Computed values

We ran RPBE on wurtzite ZnS (space group P63mc) and found that its cell volume per atom is 21.0 Å3/atom. As measured, it has a volume of 19.81 Å³/atom (diffraction).